First-principles data

| Crystal | Symmetry | Functional | Result | measured |
|---|---|---|---|---|
| CsMnRu2O8 | P-1 | r2SCAN meta-GGA | hole effective mass at 2° from the b axis 1.1 m0; effective hole mass along a direction tilted 6° from the normal to the b–c plane 3.6 m0; hole effective mass mh* normal to the (001) plane 16 m0 | - |
| Zr4Zn2In5 | P2/m | r2SCAN meta-GGA | EFG Vzz (Zn) -1.51 ×10²¹ V/m²; electric field gradient asymmetry η at the zinc nucleus 0.59; absolute value of the nuclear quadrupole coupling constant of zinc 4.46 MHz; highest Zn NQR frequency 1.26 MHz | - |
| Co2FeNPd | P4/mmm | r2SCAN meta-GGA | compression modulus 212 GPa | - |
| Au2InZn2 | I4/mmm | r2SCAN meta-GGA | nearest-neighbour Zn–Zn distance 2.64 Å; shortest Au–Zn bond length 2.65 Å; shortest Au–In bond length 3.00 Å | - |
| Cl12LuRb4Sb | P4/mmm | r²SCAN+rVV10 | shortest Sb–Cl bond length 2.38 Å; shortest Lu–Cl bond length 2.56 Å; shortest Rb–Cl bond length 3.39 Å | - |
| La9Ni5O19 | Fmm2 | r²SCAN+U | electron effective mass along the a axis 0.39 m0 | - |
| rubidium tetrachloroaurate | C2/c | r²SCAN+SOC | r2SCAN+SOC band gap 2.09 eV | optical gap = 2.37 eV (layered ABX4 type, monoclinic, powder absorption spectroscopy) |
| In5Cl9 | R-3c | r²SCAN+rVV10 | me* 0.60 m0 | - |
| YRhAl4 | Cmcm | r2SCAN meta-GGA | resistivity–mean free path product along the worst axis 45.2 ×10⁻¹⁶ Ω m² | - |
| Cu4PdPt | Cmcm | r2SCAN meta-GGA | interband part of Im ε(ω) at a photon energy of 3 eV 11; interband part of Im ε(ω) at a photon energy of 5 eV 5.4 | - |
| BIr6Y2 | Fm-3m | r2SCAN meta-GGA | shortest Ir–B bond length 2.12 Å; shortest Y–Ir bond length 2.90 Å | - |
| C5H3ClN2O2 | P2_1/c | HSE06 hybrid DFT | calculated band gap 3.6 eV | - |